Simulation summary

CdSnTe2 in P4mm, #99 by rev-vdW-DF2 -> D(E) averaged from about 0.2 eV below to about 0.2 eV above EF 0.396 states/eV per atom
Mn3Sn in I4/mmm, #139 by DFT (PBE) -> D(E) averaged from about 0.2 eV below to about 0.2 eV above EF 0.603 states/eV per atom, average electron speed at the Fermi level 2.669 10⁵ m/s, spin polarisation near the Fermi level -67.69 %, largest on-site spin moment 2.988 Bohr magnetons [expt.: Mn3Sn (P63/mmc): ordered moment = 2.54 μB (single crystal, for Mn, single-crystal neutron diffraction at 300 K)]
gamma-MgAgSb, -1.2% equibiaxial strain in (001) by DFT-LDA -> D(E) averaged from about 0.2 eV below to about 0.2 eV above EF 0.164 states/eV per atom, average electron speed at the Fermi level 7.178 10⁵ m/s
Pd3IrPt2Ge3 in Pm, #6, -1.5% equibiaxial strain in (010) by r2SCAN meta-GGA -> D(E) averaged from about 0.2 eV below to about 0.2 eV above EF 0.271 states/eV per atom, average of the two in-plane principal stresses (tension taken as positive) -3.317 GPa